TaV4P5 (P-6m2)
functional: DFT-r2SCAN
net magnetization: 0.0 μ_B/atom

KTh2Se6 (Immm)
functional: DFT-r2SCAN
heat of formation: -1.7 eV per atom

CsZnSb (P-6m2)
functional: r2SCAN+rVV10
density: 4.98 g/cc
signed distance to the hull of all other phases (positive above): -82 meV atom⁻¹
crystal binding energy relative to isolated atoms: 2.26 eV per atom

U16O31 (I-43m)
functional: r2SCAN+U
heat of formation: -3.6 eV per atom

SmN (Fm-3m)
functional: DFT-r2SCAN
average volume per atom: 16 Å³ per atom
experiment: volume = 15.89 Å³/atom (diffraction)

NaPtSb (P63/mmc)
functional: r2SCAN+rVV10
heat of formation: -0.5 eV per atom

Sr2CrVO6 (Fm-3m)
functional: r2SCAN+U
site magnetic moment (max.): 2.26 Bohr magnetons
magnetization: 0.00 T
E(lowest non-FM order) − E(FM): -56.1 meV per magnetic atom

Pb2FeSbO6 (C2/m)
functional: DFT-r2SCAN
density: 8.98 g/cc
signed distance to the hull of all other phases (positive above): 58 meV atom⁻¹
crystal binding energy relative to isolated atoms: 4.45 eV per atom

Cs2TiI6 (Fm-3m)
functional: rev-vdW-DF2
density: 4.82 g/cc
signed distance to the hull of all other phases (positive above): -51 meV atom⁻¹

KO2 (Immm)
functional: DFT-HSE06
net magnetization: 0.0 μ_B/atom

Na2NiO2 (Immm), no spin
functional: DFT-r2SCAN
heat of formation: -1.4 eV per atom

ordered Ba0.2Sr0.8O (R-3m)
functional: HSEsol
average volume per atom: 17 Å³ per atom

IrSbTe (Pca2_1), start: r²SCAN
functional: G0W0 from r2SCAN
lowest direct QP gap from one-shot GW starting from r2SCAN: 1.33 eV
minimum direct gap minus fundamental gap from G0W0 on top of r2SCAN: 0.42 eV

AuMo3SeI5 (P-1)
functional: DFT-r2SCAN
heat of formation: -0.4 eV per atom

CuPN2 (I-42d)
functional: r2SCAN+rVV10
heat of formation: -0.3 eV per atom

Cs2ZrTe3 (Cmcm)
functional: HSEsol
calculated smallest valence-to-conduction band separation at the same k-point: 1.31 eV
density: 4.66 g/cc
signed distance to the hull of all other phases (positive above): 11 meV atom⁻¹

Mn(OH)Cl (Pnma)
functional: r2SCAN+U+rVV10
density: 3.17 g/cc
signed distance to the hull of all other phases (positive above): -26 meV atom⁻¹

RbInSn2Se6 (Cmcm)
functional: DFT-HSE06
calculated smallest valence-to-conduction band separation at the same k-point: 1.85 eV

LiLuIn (P6_3/mmc)
functional: DFT-r2SCAN
net magnetization: 0.0 μ_B/atom

Au2HfCl4F2 (Fmmm)
functional: DFT-r2SCAN
calculated smallest valence-to-conduction band separation at the same k-point: 0.93 eV

YZn2 (Imma)
functional: DFT-r2SCAN
net magnetization: 0.0 μ_B/atom

TlInI2 (R-3m)
functional: r2SCAN+rVV10
net magnetization: 0.0 μ_B/atom

Sr2CuF6 (P2_1)
functional: DFT-PBEsol
density: 4.34 g/cc
experiment: Sr2CuF6 (P-4b2): density = 4.29 g/cm³ (powder, direct density measurement)

MnMo2Cl12 (R-3)
functional: r2SCAN+U+rVV10
density: 3.15 g/cc